{"compound": "Pd3Ag2Sn", "space_group": "P2/m", "method": "PBEsol+DMFT", "largest lasting moment of a d shell in the paramagnet [μB]": 0.010, "largest instantaneous moment of a d shell [μB]": 0.644, "mass enhancement of the quasiparticles": 1.015}
{"compound": "tetragonal Ga2PdHf", "space_group": "P4/mmm, no. 123", "method": "DFT (r2SCAN)", "volume [Å³ per atom]": 16.4}
{"compound": "monoclinic BiYNa2Te3Se", "space_group": "Pm, no. 6", "system": "-1% biaxial strain in the (010) plane", "method": "DFT (r2SCAN)", "energy relative to the unstrained cell [meV/atom]": 1.280, "mean in-plane stress, positive in tension [GPa]": -0.675}
{"compound": "monoclinic BiLi2AsO6", "space_group": "C2, no. 5", "method": "SevenNet-0 (machine-learned potential)", "bulk modulus [GPa]": 75}
{"compound": "monoclinic Sn4ScZrY2", "space_group": "Cm, no. 8", "method": "DFT (PBEsol)", "volume [Å³ per atom]": 24.6}
{"compound": "Be2Cd2HgTe5", "space_group": "R3m", "method": "TASK", "hole mass (harmonic mean over directions) [m_e]": 0.289}
{"compound": "tetragonal ZnHg2MgTe4", "space_group": "P-4m2, no. 115", "system": "on the lattice of CdHg2ZnTe4", "method": "DFT (r2SCAN)", "theoretical smallest direct gap [eV]": 0.705}
{"compound": "rhombohedral Rh3Ca2As", "space_group": "R-3m, no. 166", "system": "+1% biaxial strain in the (0001) plane", "method": "DFT (PBEsol)", "density of states within about 0.2 eV of the Fermi level [states/eV per atom]": 0.531, "energy relative to the unstrained cell [meV/atom]": 2.403, "mean in-plane stress, positive in tension [GPa]": 2.161}
{"compound": "trigonal Sn2TiS3Se3", "space_group": "P3m1, no. 156", "system": "on the lattice of ZrSn2S3Se3", "method": "PBEsol+DMFT", "largest lasting moment of a d shell in the paramagnet [μB]": 0.047, "largest instantaneous moment of a d shell [μB]": 1.420}
{"compound": "rhombohedral Nb2Mg3", "space_group": "R-3m, no. 166", "method": "hybrid DFT (HSE06)", "density of states within about 0.2 eV of the Fermi level [states/eV per atom]": 0.568}
{"compound": "orthorhombic PbAg2STe2", "space_group": "Cmc2_1, no. 36", "method": "DFT (PBEsol)", "remark": "without LO-TO splitting", "highest zone-center phonon [cm⁻¹]": 243}
{"compound": "β-nickel diarsenide", "method": "DFT (PBEsol)", "remark": "without LO-TO splitting", "highest zone-center phonon [cm⁻¹]": 297}
{"compound": "Rb2TlInO4", "space_group": "P2/m", "system": "-1% biaxial strain in the (010) plane", "method": "DFT (r2SCAN)", "lattice constant a [Å]": 5.862, "lattice constant b [Å]": 3.438, "lattice constant c [Å]": 6.631, "density [g/cm³]": 7.203, "mean distance to the nearest neighbour [Å]": 2.384, "shortest distance from In to its first shell of neighbours [Å]": 2.204}
{"compound": "WC-type zirconium monosulfide", "space_group": "P-6m2, no. 187", "system": "+2% biaxial strain in the (10-10) plane, other dimensions held", "method": "r2SCAN+SOC", "density of states within about 0.2 eV of the Fermi level [states/eV per atom]": 0.078, "energy relative to the unstrained cell [meV/atom]": 15.15, "mean in-plane stress, positive in tension [GPa]": 6.517}
{"compound": "V2CuS4", "space_group": "Imm2", "system": "at 5 GPa", "method": "hybrid DFT (HSE06)", "theoretical band gap [eV]": 0.00, "experimental value": "V2CuS4 (spinel, Fd-3m) at ambient pressure: band gap 0 eV (a metal, no gap)"}
{"compound": "rhombohedral Al3Ga2PSb4", "space_group": "R3m, no. 160", "system": "+3% shear strain between [0001] and [11-20]", "method": "hybrid DFT (HSE06)", "theoretical band gap [eV]": 0.65}
{"compound": "monoclinic Tl2YLuTe3S", "space_group": "Pm, no. 6", "method": "hybrid DFT (HSE06)", "theoretical smallest direct gap [eV]": 1.722}
{"compound": "Al3As2Sb", "space_group": "Imm2", "system": "+1.5% biaxial strain in the (010) plane", "method": "hybrid DFT (HSE06)", "theoretical band gap [eV]": 1.81}
{"compound": "rhombohedral Ag2LaMg", "space_group": "R-3m, no. 166", "method": "TPSS", "volume [Å³ per atom]": 23.7}
{"compound": "monoclinic Pb3HgS2Te2", "space_group": "Cm, no. 8", "method": "DFT (r2SCAN)", "highest zone-centre vibration of the computed cell [cm⁻¹]": 237.8}
{"compound": "hexagonal InTa4GeN2", "space_group": "P-6m2, no. 187", "method": "DFT (PBEsol)", "lowest optical phonon at the zone centre (negative if imaginary) [cm⁻¹]": 64.77, "resistivity from phonons at 300 K (in the basal plane) [μΩ cm]": 24.94, "resistivity from phonons at 300 K (along c) [μΩ cm]": 103.0, "electron-phonon coupling constant λ": 0.690, "electrons' mean free path at 300 K [nm]": 4.285}
{"compound": "3R beta-CuCNS", "space_group": "R3m, no. 160", "system": "+2% uniaxial strain along [11-20]", "method": "optPBE-vdW", "energy relative to the unstrained cell [meV/atom]": 0.620, "uniaxial stress, positive in tension [GPa]": 0.626}
{"compound": "ilmenite-type ZnGeO3", "space_group": "R-3", "method": "r2SCAN+D3(BJ)", "theoretical smallest direct gap [eV]": 3.360}
{"compound": "monoclinic AlHg2", "space_group": "P2_1/m, no. 11", "system": "on the lattice of Ag2Al", "method": "hybrid DFT (HSE06)", "lowest optical phonon at the zone centre (negative if imaginary) [cm⁻¹]": 36.86}
{"compound": "hexagonal InS (indium(II) sulfide)", "space_group": "P6_3/mmc, no. 194", "method": "rVV10", "lowest optical phonon at the zone centre (negative if imaginary) [cm⁻¹]": 23.68}
{"compound": "rhombohedral AlGa3In3As7", "space_group": "R3m, no. 160", "method": "DFT (r2SCAN)", "volume [Å³ per atom]": 25.2}
{"compound": "tetragonal HfRb2Cl4Br2", "space_group": "I4/m, no. 87", "method": "DFT (PBEsol)", "remark": "without LO-TO splitting", "highest zone-center phonon [cm⁻¹]": 308}
{"compound": "monoclinic CaGa2O4 (monocalcium gallate)", "space_group": "P2_1/m, no. 11", "method": "MACE-MPA-0 (machine-learned potential)", "volume [Å³ per atom]": 11.8, "experimental value": "CaGa2O4 (P21/c): volume 13.29 Å³/atom (diffraction)"}
{"compound": "trigonal ScCsGeBr6", "space_group": "P312, no. 149", "system": "+4.5% shear strain between [11-20] and [0001]", "method": "r2SCAN+D3(BJ)", "remark": "without LO-TO splitting", "highest zone-center phonon [cm⁻¹]": 257}
{"compound": "tetragonal AgNa2AsSe4", "space_group": "I-4, no. 82", "method": "DFT (r2SCAN)", "density [g/cm³]": 4.260, "mean distance to the nearest neighbour [Å]": 2.554, "lattice constant a [Å]": 7.460, "lattice constant c [Å]": 7.630, "mean distance from the Se site to its first shell of neighbours [Å]": 2.340}
{"compound": "hexagonal RuNbSi", "space_group": "P-6m2, no. 187", "system": "+3% biaxial strain in the (10-10) plane", "method": "BLYP", "volume [Å³ per atom]": 16.3}
{"compound": "Cd3Se2Te", "space_group": "Imm2", "method": "B3LYP", "remark": "without LO-TO splitting", "highest zone-center phonon [cm⁻¹]": 172}